With PBE+D3, we obtain for simple cubic As a bulk modulus K of 81 GPa. Experimentally, As (R-3m) has a bulk modulus of 59 GPa.
Calculations on B2 MgAg [Pm-3m] with DFT-PBEsol yield a bulk modulus K of 72 GPa. Experiment gives it a bulk modulus of 68.6 GPa (beta', single crystal, 77 K, from single-crystal elastic constants).
Calculations on zinc blende GaSb with SevenNet-0 (machine-learned potential) yield a bulk modulus K of 41 GPa. In experiments on it, the bulk modulus is 57 GPa (zincblende).
Calculations on W [Im-3m, No. 229] with CHGNet 0.3.0 (machine-learned potential) yield a bulk modulus K of 264 GPa. When W (Im-3m) is measured, the bulk modulus is 323 GPa.
With PET-OMat-S (machine-learned potential), we obtain for rhombohedral Bi [R-3m, No. 166] a bulk modulus K of 28 GPa. Experimentally, Bi (R-3m) has a bulk modulus of 34.2 GPa (at 4.2 K, from ultrasonic wave velocities, on a single crystal).
With SevenNet-0 (machine-learned potential), we obtain for Cu3Au-type Pd3Mn a bulk modulus K of 92 GPa.
Calculations on MoFeCu2 [Pmmm] with MACE-MPA-0 (machine-learned potential) yield a bulk modulus K of 185 GPa.
With MACE-MPA-0 (machine-learned potential), we obtain for NbN [I4_1md, No. 109] a bulk modulus K of 355 GPa. Measurements on NbN (hexagonal epsilon-NbN, P63/mmc) find a bulk modulus of 373.3 GPa (ceramic, 300 K, ultrasonic interferometry).
Calculations on KSbO3 [Pm-3m, No. 221] (under 2 GPa pressure) with MACE-MPA-0 (machine-learned potential) yield a bulk modulus K of 147 GPa.
With MACE-MPA-0 (machine-learned potential), we obtain for Rb2PtH4 [I4/mmm] (on the lattice of K2PtH4) a bulk modulus K of 27 GPa.
With DFT-PBE, we obtain for CrTaC2 [P4/mmm] a bulk modulus K of 268 GPa.
Calculations on AlGaAsSb [P3m1, No. 156] with MACE-MPA-0 (machine-learned potential) yield a bulk modulus K of 58 GPa.
With vdW-DF-cx, we obtain for γ-InSe [R3m, No. 160] a bulk modulus K of 28 GPa. In the lab, InSe (R3m) shows a bulk modulus of 35 GPa (3-layer polytype, ultrasonic measurement).
Calculations on Li3Sb [Fm-3m] with DFT-PBEsol yield a bulk modulus K of 34 GPa.
Calculations on Ga4Se3S [P3m1, No. 156] with PBE+D3(BJ) yield a bulk modulus K of 32 GPa.
With PET-OMAD-S (machine-learned potential), we obtain for CuCo2AlO4 [C2/m] a bulk modulus K of 189 GPa.